As measured, undoped Bi2Se2Te (alloy, R-3m) has a band gap of 0.25 eV (ARPES at 10-80 K). A bromine-for-tellurium substitution in tetradymite-type Bi<sub>2</sub>Se<sub>2</sub>Te (1/7 substitution) was studied in PBEsol+D3(BJ), where its calculated largest E<sub>g</sub> near the Fermi energy equals 0.577 eV and its calculated energy gap between occupied and unoccupied states equals 0.000 eV. Ti<sub>3</sub>FeAl<sub>3</sub>Si<sub>2</sub> (P-62m, hexagonal) was studied in M06-SX, where its mean density of states in a window of roughly ±0.4 eV centred on E<sub>F</sub> equals 0.376 states/eV per atom. Within r2SCAN, La substituting for Lu in fergusonite LuNbO4 (C2/c) (1 in 4) (remark: doubtful) is found to have a ΔE<sub>sub</sub> of 0.39 eV. Within HISS, the (10-10) Sc<sub>6</sub>MnAs<sub>2</sub> surface (P-62m, hexagonal) (film 6.2 angstroms in thickness) is found to have a mean density of states in a window of roughly ±0.2 eV centred on E<sub>F</sub> of 0.628 states/eV per atom. Within rev-vdW-DF2, Bi substituting for Sn in NbMoSn4 (I4/mcm) (1 in 16) (remark: doubtful: it includes the strain energy of another functional's geometry) is found to have a ΔE<sub>sub</sub> of 0.32 eV. Within HSE06, a neutral vacant arsenic site (site 2 of 3) in Ga<sub>2</sub>AlAs<sub>3</sub> (Cc, monoclinic) (periodic cell with 48 atoms) is found to have a calculated largest E<sub>g</sub> near the Fermi energy of 0.711 eV and a calculated energy gap between occupied and unoccupied states of 0.000 eV. the (100) K2NiF4-type dicalcium silicate surface (film 8.9 angstroms in thickness) was studied in HSE06, where its calculated electronic band gap equals 3.64 eV. Si substituting for Ni in NiTa2O6 (P42/mnm) (1 in 4) was studied in HSE06, where its calculated largest E<sub>g</sub> near the Fermi energy equals 2.752 eV, its total spin magnetic moment of the cell equals 4 Bohr magnetons and its largest atomic spin magnetic moment equals 1.735 Bohr magnetons. Within HSE06, Ca<sub>4</sub>FeNi<sub>2</sub>C<sub>5</sub> (C2/m, monoclinic) (remark: not the ground state; doubtful: the cell isn't fully relaxed) is found to have a net magnetic moment μ of 0.23 μB per atom. AgNi<sub>2</sub>Pd<sub>2</sub>Sn (Imm2, orthorhombic) was studied in PBEsol (remark: doubtful: the cell and its end members may not have kept one structure), where its enthalpy of mixing ΔH<sub>mix</sub> from the F-43m end members AgNi<sub>4</sub>Sn and AgPd<sub>4</sub>Sn equals -11.48 meV/atom. Within HSE06, the (010) In<sub>2</sub>Ga<sub>2</sub>P<sub>3</sub>As surface (Cm, monoclinic) (film 6.0 angstroms in thickness) is found to have an E<sub>surf</sub> of 0.64 J/m2. the (100) NiHfAs<sub>2</sub> surface (P4/nmm, tetragonal) (film 3.8 angstroms in thickness) was studied in r2SCAN, where its electron work function equals 5.33 eV.